Within r2SCAN+D3(BJ), HfZr2Se3Te3 (P3m1) (under 4.5 GPa pressure) is found to have a lowest optical phonon at the zone centre (negative if imaginary) of 29.85 cm⁻¹.

ScGaSb2Te6 (R3m) was studied in rSCAN (remark: doubtful), where its density of states within about 0.2 eV of the Fermi level equals 0.247 states/eV per atom.

Sc2Si (Cmcm) was studied in r2SCAN, where its density equals 3.180 g/cm³, its mean distance to the nearest neighbour equals 2.752 Å, its lattice constant a equals 4.011 Å, its lattice constant b equals 10.35 Å, its lattice constant c equals 5.936 Å and its mean distance from the Sc site to its first shell of neighbours equals 3.026 Å.

Within HSE06, NiSnIn (Imma) is found to have a calculated band gap of 0.00 eV.

Li2TlAlSe4 (I-4) (biaxially strained by -3% in the (001) plane) was studied in DD-PBE0, where its calculated smallest direct gap equals 2.431 eV.

Within PBEsol, BaInSi2Ge (Imm2) is found to have a density of states within about 0.2 eV of the Fermi level of 0.407 states/eV per atom, a Drude plasma energy (mean over directions) of 4.454 eV and a resistivity times mean free path, ρλ (mean over directions) of 17.73 10⁻¹⁶ Ω m².

Within Hartree-Fock+SOC, Ga2AsSb (Pmm2) is found to have a calculated band gap of 5.84 eV. In the lab, GaAs0.5Sb0.5 (alloy, F-43m) shows a band gap of 0.81 eV.

Within r2SCAN+D3(BJ), Ba2LaNbO6 (C2/m) (-1% uniaxial strain along [010]) is found to have a static dielectric constant of 42.2. When unstrained Ba2LaNbO6 (C2/m) is measured, the static permittivity is 45 (Hakki-Coleman resonator).